| compound | space group | system | functional | remark | result | experimental value |
|---|---|---|---|---|---|---|
| zinc molybdenum oxide (ZnMoO$_4$) | P2$_1$/c | point defect Cr$_\text{Mo}$, 1 out of 4 | DFT-PBEsol | - | calculated maximum bandgap in the neighbourhood of the Fermi energy 3.063 eV; calculated HOMO-LUMO gap 3.063 eV | undoped ZnMoO4 (wolframite, P2/c): band gap 3.22 eV |
| sodium nickel vanadium fluoride (Na$_2$NiVF$_7$) | Imma | point defect Va$_\text{F}^{0}$ (next to 1 V), 44-atom host supercell | DFT-HSE06 | not the ground state; doubtful | calculated maximum bandgap in the neighbourhood of the Fermi energy 2.533 eV | - |
| barium scandium tantalum oxide (Ba$_2$ScTaO$_6$) | P4/mmm | point defect O$_\text{i}^{0}$, 40-atom host supercell | DFT-HSE06 | - | calculated maximum bandgap in the neighbourhood of the Fermi energy 4.321 eV; calculated HOMO-LUMO gap 4.321 eV | undoped Ba2ScTaO6 (Fm-3m): band gap 4.66 eV (powder, diffuse reflectance) |
| cadmium zinc selenide (CdZn$_2$Se$_3$) | P3m1 | point defect Sb$_\text{Cd}$, 1 out of 4 | DFT-HSE06 | doubtful: the moment doesn't fit the electron count, so bands are partly filled on this k-mesh | calculated maximum bandgap in the neighbourhood of the Fermi energy 1.527 eV; calculated HOMO-LUMO gap 0.000 eV; net spin magnetization integrated over the cell 0.502 μB; highest spin magnetic moment among all atomic sites 0.118 μB | - |
| scandium indium oxide (ScInO$_3$) | R3 | - | HISS | - | calculated maximum bandgap in the neighbourhood of the Fermi energy 5.690 eV; calculated HOMO-LUMO gap 5.690 eV | - |
| potassium thallium lead bromide (KTlPb$_2$Br$_6$) | R3 | point defect S$_\text{Br}$ (site 1 of 2), 1 out of 18 | HSE12s | - | calculated maximum bandgap in the neighbourhood of the Fermi energy 2.021 eV; calculated HOMO-LUMO gap 0.893 eV; net spin magnetization integrated over the cell 1 μB; highest spin magnetic moment among all atomic sites 0.427 μB | - |
| strontium tin oxide (Sr$_2$SnO$_4$) | Cmce | point defect P$_\text{O}$ (4-fold site), 1 out of 16 | DFT-PBEsol | - | calculated maximum bandgap in the neighbourhood of the Fermi energy 1.283 eV; calculated HOMO-LUMO gap 0.000 eV | undoped Sr2SnO4 (Cmce): optical gap 4.6 eV (roughly, at an unstated temperature, by optical absorption) |
| Zn$_2$SSe | Pmc2$_1$ | point defect v$_\text{Se}^{0}$ (site 1 of 2), 32-atom host supercell | HSE12s | - | calculated maximum bandgap in the neighbourhood of the Fermi energy 2.499 eV; calculated HOMO-LUMO gap 2.499 eV | - |
| LiH$_2$SeI | Pmma | point defect v$_\text{H}^{0}$, 40-atom host supercell | TM | - | calculated maximum bandgap in the neighbourhood of the Fermi energy 2.369 eV; calculated HOMO-LUMO gap 0.650 eV | - |
| rhombohedral In$_2$O$_3$ | - | point defect Ir$_\text{In}$, 1 out of 12 | DFT-HSE06 | doubtful | calculated maximum bandgap in the neighbourhood of the Fermi energy 1.481 eV | undoped In2O3 (corundum (α), R-3c): optical gap 3.7 eV |
| RbBrF2 | R-3m | Cs substituting for Rb, 25% Cs | revM11 | - | calculated maximum bandgap in the neighbourhood of the Fermi energy 9.982 eV; calculated HOMO-LUMO gap 9.982 eV | - |
| hafnium vanadium oxide (HfVO$_4$) | C2/m | point defect Sc$_\text{V}$, 1 out of 6 | DFT-HSE06 | - | calculated maximum bandgap in the neighbourhood of the Fermi energy 2.449 eV; calculated HOMO-LUMO gap 2.449 eV; net spin magnetization integrated over the cell 4 μB; highest spin magnetic moment among all atomic sites 0.795 μB | - |
| Mg3Al2GeO8 | Cm | - | evGW0@r2SCAN | - | calculated maximum bandgap in the neighbourhood of the Fermi energy 5.717 eV; calculated HOMO-LUMO gap 5.717 eV | - |
| magnesium nitride (Mg$_3$N$_2$) | P6$_3$/mmc | point defect S$_\text{N}$ (5-fold site), 1 out of 28 | DFT-r2SCAN | - | calculated maximum bandgap in the neighbourhood of the Fermi energy 1.714 eV; calculated HOMO-LUMO gap 0.000 eV | undoped Mg3N2 (Ia-3): band gap 2.8 eV |
| HAlSO5 | C2/c | Ge substituting for Al, 1 in 4 | DFT-PBEsol | - | calculated maximum bandgap in the neighbourhood of the Fermi energy 3.098 eV; calculated HOMO-LUMO gap 0.068 eV | - |
| keatite (SiO$_2$) | - | point defect Fe$_\text{Si}$ (site 1 of 2), 1 out of 12 | DFT-PBEsol | - | calculated maximum bandgap in the neighbourhood of the Fermi energy 2.195 eV; calculated HOMO-LUMO gap 0.934 eV | undoped SiO2 (amorphous, fused silica): band gap 8.9 eV |
| lithium lanthanum iron oxide (LiLa$_2$FeO$_6$) | R$\bar{3}$ | - | DD-r2SCANH | not the ground state | calculated maximum bandgap in the neighbourhood of the Fermi energy 2.497 eV; calculated HOMO-LUMO gap 2.497 eV; highest spin magnetic moment among all atomic sites 2.667 μB | - |
| Na$_2$LaO$_6$I | R$\bar{3}$ | - | DFT-HSE06 | - | calculated maximum bandgap in the neighbourhood of the Fermi energy 4.415 eV; calculated HOMO-LUMO gap 4.415 eV | - |
| rhombohedral RuLaBa2O6 | R-3, No. 148 | Li-for-Ru substitution (LiRu), 1 in 4 | DFT-HSE06 | not the ground state; doubtful: the run may have ended in a false, metastable or unconverged electronic or spin state | calculated maximum bandgap in the neighbourhood of the Fermi energy 0.600 eV; calculated HOMO-LUMO gap 0.600 eV; net spin magnetization integrated over the cell 5 μB; highest spin magnetic moment among all atomic sites 0.533 μB | - |
| Ge$_8$SSe$_6$Te | P1 | point defect v$_\text{Se}^{0}$ (site 1 of 6), 32-atom host supercell | DFT-HSE06 | - | calculated maximum bandgap in the neighbourhood of the Fermi energy 0.250 eV; calculated HOMO-LUMO gap 0.000 eV | - |
| yttrium scandium indium nitride (YSc$_2$In$_3$N$_6$) | P4/mmm | point defect Sr$_\text{Y}$, 1 out of 4 | DFT-HSE06 | doubtful: the moment doesn't fit the electron count, so bands are partly filled on this k-mesh | calculated maximum bandgap in the neighbourhood of the Fermi energy 1.164 eV; calculated HOMO-LUMO gap 0.000 eV; net spin magnetization integrated over the cell 0.750 μB; highest spin magnetic moment among all atomic sites 0.076 μB | - |
| LiCoC$_4$O$_4$ | P$\bar{4}$3m | - | DFT-HSE06 | - | calculated maximum bandgap in the neighbourhood of the Fermi energy 5.373 eV; calculated HOMO-LUMO gap 5.373 eV | - |
| CsHPtF$_6$ | C2 | - | r2SCAN+rVV10 | - | calculated maximum bandgap in the neighbourhood of the Fermi energy 2.800 eV; calculated HOMO-LUMO gap 2.800 eV | - |
| InGa$_4$BP$_6$ | P1 | - | DFT (LDA) | - | calculated maximum bandgap in the neighbourhood of the Fermi energy 0.556 eV; calculated HOMO-LUMO gap 0.556 eV | - |
| lanthanum thallium bismuth selenide (LaTl$_2$BiSe$_4$) | P2/m | point defect Bi$_\text{Tl}^{0}$ (site 1 of 2), 32-atom host supercell | DFT-r2SCAN | - | calculated maximum bandgap in the neighbourhood of the Fermi energy 0.552 eV; calculated HOMO-LUMO gap 0.000 eV | - |
| CsAlH2 | Cmcm | neutral H vacancy, 64-atom cell | DFT-HSE06 | - | calculated maximum bandgap in the neighbourhood of the Fermi energy 1.412 eV; calculated HOMO-LUMO gap 1.412 eV; net spin magnetization integrated over the cell 1 μB; highest spin magnetic moment among all atomic sites 0.107 μB | - |
| BeSiP$_2$ | I$\bar{4}$2d | - | DFT-HSE06 | - | calculated maximum bandgap in the neighbourhood of the Fermi energy 1.848 eV; calculated HOMO-LUMO gap 1.848 eV | - |
| silver zinc indium sulfide (AgZn$_3$InS$_5$) | P1 | point defect Cl$_\text{S}$ (site 5 of 10), 1 out of 20 | DFT-PBEsol | doubtful: the moment doesn't fit the electron count, so bands are partly filled on this k-mesh | calculated maximum bandgap in the neighbourhood of the Fermi energy 0.852 eV; calculated HOMO-LUMO gap 0.000 eV | - |
| Ba2MgSi2O7 | C2/c | - | HISS | - | calculated maximum bandgap in the neighbourhood of the Fermi energy 7.197 eV; calculated HOMO-LUMO gap 7.197 eV | Ba2MgSi2O7 (phase not stated): band gap 7.44 eV (approximate, host of Eu-doped phosphor, photoluminescence excitation) |
| Al$_8$PAs$_6$Sb | Pmm2 | point defect Si$_\text{P}$, 1 out of 4 | DFT-r2SCAN | - | calculated maximum bandgap in the neighbourhood of the Fermi energy 1.103 eV; calculated HOMO-LUMO gap 0.000 eV | - |
| gamma-Ag$_3$SI | - | point defect Te$_\text{I}$, 1 out of 9 | DFT-HSE06 | - | calculated maximum bandgap in the neighbourhood of the Fermi energy 0.945 eV; net spin magnetization integrated over the cell 1 μB; highest spin magnetic moment among all atomic sites 0.292 μB | undoped Ag3SI (β, Pm-3m): optical gap 1.11 eV (298 K, annealed, photoacoustic spectroscopy) |
| Zn2SnSe4 | P-42m | - | HISS | - | calculated maximum bandgap in the neighbourhood of the Fermi energy 1.694 eV; calculated HOMO-LUMO gap 1.694 eV | - |